How well do first-principles methods describe PrZr3F15 (R3m)?

Volume
- measured: 14.09 Å³/atom (293 K, diffraction)
- calculated, r2SCAN meta-GGA: 14.34 Å³/atom
- calculated, DFT (PBE): 14.77 Å³/atom